DFT results

According to DFT (PBEsol), TiTaSi4 (space group C2/m) (+1% biaxial strain in the (001) plane, other dimensions held) has a density of states within about 0.4 eV of the Fermi level of 0.418 states/eV per atom, an energy relative to the unstrained cell of 2.772 meV/atom and a mean in-plane stress, positive in tension of 3.141 GPa.
According to SCAN, WTi2VO8 (space group C222) (+3.6% uniaxial strain along [010], other dimensions held) has a density of states within about 0.4 eV of the Fermi level of 0.382 states/eV per atom, a spin polarisation near the Fermi level of 70.30 % and a largest spin moment on one atom of 2.020 μB.
At the DFT (PBEsol) level, Th2Sb2SeS (space group P21/m) (at 3 GPa) shows a density of states within about 0.4 eV of the Fermi level of 0.569 states/eV per atom.
At the DFT (LDA) level, TaWO₄ (space group P4̄2₁m) shows a density of states within about 0.4 eV of the Fermi level of 0.372 states/eV per atom.
According to DFT (LDA), L10 CoPt (space group P4/mmm) (spins ferromagnetic) has a density of states within about 0.4 eV of the Fermi level of 1.273 states/eV per atom, a spin polarisation near the Fermi level of -46.35 % and a largest spin moment on one atom of 1.780 μB. As measured, CoPt (P4/mmm) has an ordered moment of 1.7 μB (for Co, on a powder).
At the DFT (r2SCAN) level, Ta2Mo4CN5 (space group P3m1) (+2% biaxial strain in the (0001) plane) shows a density of states within about 0.4 eV of the Fermi level of 0.399 states/eV per atom.
According to DFT (PBEsol), KCo₂Zn₉ (space group P6/mmm) (at 9 GPa) has a density of states within about 0.4 eV of the Fermi level of 0.658 states/eV per atom.
At the WC level, alpha-Fe2O3 (space group R-3c) (spins ferromagnetic) shows a density of states within about 0.4 eV of the Fermi level of 1.223 states/eV per atom, a spin polarisation near the Fermi level of -24.62 % and a largest spin moment on one atom of 3.128 μB. Experiment gives Fe2O3 (α, corundum, R-3c) an ordered moment of 5 μB (for Fe).